Simulation summary

CH7P7O4 (Pc), -1% biaxial strain in the (100) plane by HISS (remark: doubtful: the result may have an error that comes from the set-up or the analysis) -> electron effective mass m* 2.42 m_0
Cd2HgZnS4 (Cm, monoclinic) by PBEsol -> electron effective mass m* 0.09 m_0
zirconium trisulphide (P21/m, monoclinic) by HSE06+D3 -> electron effective mass m* 0.71 m_0
Ba2PbWO6 (C2/m) by r²SCAN (remark: doubtful) -> electron effective mass m* 0.61 m_0
Ba2Al2O5 (P4/mmm, tetragonal) by WC -> electron effective mass m* 0.63 m_0
tetragonal perovskite strontium tin oxide by r²SCAN -> electron effective mass m* 0.30 m_0
sphalerite-type cadmium(II) selenide, ε_biax = +0.8% in the (110) plane by SCAN -> electron effective mass m* 0.09 m_0; vs lab value: CdSe (F-43m): electron mass 0.119 m_e (film, doped, 10.5 nm, 4.2 K, cyclotron resonance)
Ge2SSe (Pmc21) by GLLB-SC (remark: doubtful) -> electron effective mass m* 0.36 m_0
Ba2Sr4N3H3 (C2/m, monoclinic), ε_biax = +1.5% in the (010) plane by HSE06 -> electron effective mass m* 0.60 m_0
C2H6Zn (P21/c, monoclinic), under an applied pressure of 2 GPa by HSE12s -> electron effective mass m* 0.94 m_0
C5H4N2O3Se2 (P-1, triclinic) by r2SCAN+D3(BJ) -> electron effective mass m* 2.54 m_0
ScSbSeTe2 (R3m) by r2SCAN+D3(BJ) -> electron effective mass m* 0.97 m_0